Computed values

KMnCl3 (100) (space group P4/mbm) (6.9 Å thick film) was studied in HSE03 (remark: not the ground state), where its theoretical band gap equals 4.15 eV.

Within DFT (r2SCAN), HfZn3AlGa2 (space group C2/m) is found to have a theoretical band gap of 0.00 eV.

Within DFT (PBEsol), CoPt4Zn (110) (space group P4/mmm) (5.8 Å thick film) is found to have a theoretical band gap of 0.00 eV.

Within DFT (LDA), CsPdCl3 (010) (space group Ibam) (13.6 Å thick film) is found to have a theoretical band gap of 1.34 eV.

The (110) surface of TaNb2Mo3 (space group P4/mmm) (6.8 Å film) was studied in DFT (PBEsol), where its theoretical band gap equals 0.00 eV.

Within r²SCAN+D3(BJ)-ATM, CaScHf2N4 (space group Imma) is found to have a theoretical band gap of 0.00 eV.

A (11-20) film of HfTiNi2 (about 8 Å thick (on the ordered crystal's own axes), with Pt for the outermost Ni) was studied in DFT (PBEsol), where its theoretical band gap equals 0.00 eV.

Within hybrid DFT (HSE06), hexagonal close-packed Ti (10-11) (19.8 Å thick film) is found to have a theoretical band gap of 0.00 eV. Experimentally, bulk Ti (P63/mmc) has a band gap of 0 eV (a metal, no gap).